DFT results

| Crystal | Space group | System | Method | Remark | Result | experiment |
|---|---|---|---|---|---|---|
| Ta4RuCo | I422 | - | HSE | - | DOS within ~0.2 eV of E_F 0.600 states/eV per atom; polycrystalline shear modulus in the Voigt-Reuss-Hill approximation 64.94 GPa; aggregate Young's modulus Y (VRH) 178.7 GPa; elastic stiffness coefficient c11 340.2 GPa; elastic stiffness coefficient c12 240.3 GPa; elastic stiffness coefficient c13 148.1 GPa | - |
| RbK2I3 | P-3m1 | - | vdW-DF2 | - | hole conductivity effective mass (directional harmonic mean) 1.069 m0; polycrystalline shear modulus in the Voigt-Reuss-Hill approximation 6.24 GPa; aggregate Young's modulus Y (VRH) 16.02 GPa; elastic stiffness coefficient c11 20.22 GPa; elastic stiffness coefficient c12 6.64 GPa | - |
| InAl2 | R-3m | - | LDA | doubtful | mean carrier speed at the Fermi energy 11.00 10⁵ m/s | - |
| nickel monosilicide | Pmmn | +3% [010]/[100] shear strain | BEEF-vdW | - | calculated VBM–CBM gap 0.00 eV | unstrained NiSi (Pnma): band gap 0 eV (a metal, no gap) |
| NbPt | P2/m | - | GGA-PBEsol | - | Debye temperature from elastic wave velocities 378.2 K | - |
| Na2SnCl5F | Cm | - | GGA-PBEsol | - | ΔH_f -1.57 eV/atom | - |
| HfNb2 | Cmcm | - | PET-MAD-S 1.6 (machine-learned potential) | - | V/N 19.5 Å3/atom | - |
| Ga2Te2S3 | C2/m | - | rVV10 | - | average electron effective mass 0.13 m0 | - |
| K5H4F | R-3m | +1.2% [0001]/[11-20] shear strain | HSE | without LO-TO splitting | maximum zone-center phonon frequency (no LO-TO splitting) 803 1/cm | - |
| NbMo2SiC4 | P3m1 | - | r²SCAN | - | ΔH_f 0.06 eV/atom | - |
| BeMgSn2P4 | I-42m | - | GGA-PBEsol | doubtful | direction-averaged optical dielectric constant 11.27; mean long-wavelength refractive index 3.357 | - |
| ordered Cs0.5K0.5MgSb0.25P0.75 | I4mm | - | evGW0@PBEsol | - | calculated VBM–CBM gap 1.95 eV | - |